Calculated properties

Formula & Space group & System & expt. & Method & Result \\
\hline
orthorhombic GaLaO₃ & Imma, orthorhombic & +0.75% uniaxial strain parallel to [001] & unstrained GaLaO3 (Pnma): band gap 4.4 eV & PBE+D3 & calculated band gap 3.1 eV \\
ZnSiN2 & R3m & - & - & PBEsol+D3 & lowest optical-branch frequency at the BZ center (negative for an imaginary mode) 148.8 1/cm \\
zinc-blende SiGe & F4̄3m, cubic & - & - & GGA-PBE & volume per atom 22 Å3/atom \\
monoclinic Ti₄S₄SeTe₃ & Pm, monoclinic & fixed Mo₄S₄SeTe₃ cell & - & r2SCAN+D3(BJ) & calculated band gap 0.0 eV \\